Computed values

Q: What does DFT-LDA give for a (010)-oriented TaW3Si8 surface (Cmmm, #65) (11.8 Å film)?
A: The E_vac − E_F is 4.5 eV.

Q: What does GGA-PBEsol give for a (001)-oriented NaCl-type lutetium bismuthide surface (9.2 Å film)?
A: The E_vac − E_F is 3.9 eV.

Task: estimate the r2SCAN meta-GGA result for the (010) surface of Hf2ZrWC4 (C2/m) (6.4 Å film).
Answer: E_vac − E_F 3.6 eV

Task: estimate the r2SCAN+rVV10 result for a (001)-oriented Ta2CrSi6 surface (C222, #21) (6.5 Å film) (remark: doubtful).
Answer: E_vac − E_F 3.9 eV

As measured, Ga (Cmce) has a work function of 4.12 eV (photoelectric).
Task: estimate the r2SCAN meta-GGA result for a (010)-oriented gallium surface (Cmce, #64) (7.8 Å film).
Answer: E_vac − E_F 4.4 eV

Q: What does GGA-PBEsol give for the (11-20) surface of PdPtSbSn (P3m1) (8.2 Å film)?
A: The E_vac − E_F is 4.7 eV.

Experimentally, Te (P3121) has a work function of 4.95 eV.
Task: estimate the WC result for a (10-11)-oriented trigonal tellurium surface (19.2 Å film).
Answer: E_vac − E_F 4.7 eV

Q: What does HSE06 hybrid DFT give for a (110)-oriented RuGe surface (Pm-3m, #221) (17.0 Å film) (remark: doubtful: the k-mesh, or the interpolation on it, may be too coarse)?
A: The E_vac − E_F is 4.9 eV.